At the SevenNet-0+D3(BJ) (machine-learned potential) level, C$_{8}$H$_{7}$PO$_{2}$ (P2$_{1}$, #4) (remark: doubtful: it relaxed to a cell whose proportions differ from the given one's by over 8%) shows a volume of 10.3 Å³ per atom. According to r2SCAN+D3(BJ), C4N5S3 (P-1) has a volume of 13.5 Å³ per atom. When C4N5S3 (P-1) is measured, the volume is 14.26 Å³/atom (293 K, diffraction).